DFT results

Calculations on Sr2Ca3V3O13 (P1) with derived from HSE06, and from the study of self-trapping (r2SCAN+rVV10, with the carrier's self-interaction removed) yield a theoretical energy gap minus the level depth of the self-trapped hole polaron of 1.56 eV.
Measurements on Gd2O3 (Ia-3) find a volume of 15.70 Å³/atom (diffraction). Calculations on Gd2O3 (P63mc) with DFT (r2SCAN) yield an atomic volume of 14.3 Å³ per atom.
With DFT (r2SCAN), we obtain for the (0001) face of Mg9W12(OH)2S24Cl16 (P3) a specific surface energy of 0.02 J/m^2.
Calculations on SbB3S6 (P-1) with the study of doping limits (r2SCAN+rVV10, against HSE06's band edges) yield an n-type Fermi-level limit below E_C of 0.63 eV.
Calculations on Ba2Be2ThO6 (C2/m) with DFT (r2SCAN) yield an atomic volume of 15.1 Å³ per atom.
With DFT (r2SCAN), we obtain for a neutral Zn vacancy in Ta4PtZn2 (Cmmm) (Zn-rich) a defect formation enthalpy ΔH_f of 2.42 eV.
Calculations on La2CoGaO6 (R-3) with r2SCAN+U yield an atomic volume of 11.4 Å³ per atom.
Calculations on Ba3Sr4IClF12 (P-6) with DFT (r2SCAN) yield a formation energy of -3.94 eV atom⁻¹.